r2SCAN+U run on yttrium nickelate (P21/c, no. 14) finished: energy of formation = -2.51 eV per atom
r2SCANh run on Ge2BiP3 (Pnma, no. 62) finished: energy of formation = 0.01 eV per atom
r2SCAN+rVV10 run on MgCl2·2H2O (C2/m, no. 12) finished: energy of formation = -1.51 eV per atom [measured: formation enthalpy = -1280 kJ/mol for MgH4(ClO)2 (298.15 K, solution calorimetry)]
DFT (r2SCAN) run on ScTiN2 (P4/mmm, no. 123) finished: energy of formation = -2.03 eV per atom
DFT (PBE) run on Pt2Cd2TlIn (P-4m2, no. 115) finished: energy of formation = -0.25 eV per atom
r2SCAN+rVV10 run on CsSeO3 (Cc, no. 9) finished: energy of formation = -1.32 eV per atom
DFT (r2SCAN) run on SrCdSn2O6 (R3, no. 146) finished: energy of formation = -2.03 eV per atom
r2SCAN+D4 run on Hg3(SCN)2 (C2/m, no. 12) finished: energy of formation = 0.23 eV per atom
r2SCAN+rVV10 run on YNi3Zn2 (P6/mmm, no. 191) finished: energy of formation = -0.37 eV per atom
DFT (r2SCAN) run on MoSi2-type Au2Al finished: energy of formation = -0.31 eV per atom [measured: Au2Al (phase not stated): formation enthalpy = -25 kcal/mol (298 K)]
DFT (PBEsol) run on D023 hafnium trialuminide finished: energy of formation = -0.41 eV per atom [measured: formation enthalpy = -148 kJ/mol (powder, 300 K, high-temperature direct drop calorimetry)]
r2SCAN+rVV10 run on Li2Ba4Cd3As6 (Cmcm, no. 63) finished: energy of formation = -1.03 eV per atom
DFT (r2SCAN) run on ScNi4H5 (I4/m, no. 87) finished: energy of formation = -0.20 eV per atom
r2SCAN+D4 run on Bi(TeO3)F (P21/c, no. 14) finished: energy of formation = -1.55 eV per atom
DFT (r2SCAN) run on WMnP2 (P63/mmc, no. 194) finished: energy of formation = -0.52 eV per atom
r2SCAN+rVV10 run on KNa2NiSn3 (Cmcm) finished: energy of formation = -0.19 eV per atom